compound & symmetry & method & average volume per atom [Å³ per atom] & experiment \\
\hline
NiCO3 & R-3c & r2SCAN & 8.9 & volume = 9.05 Å³/atom (diffraction) \\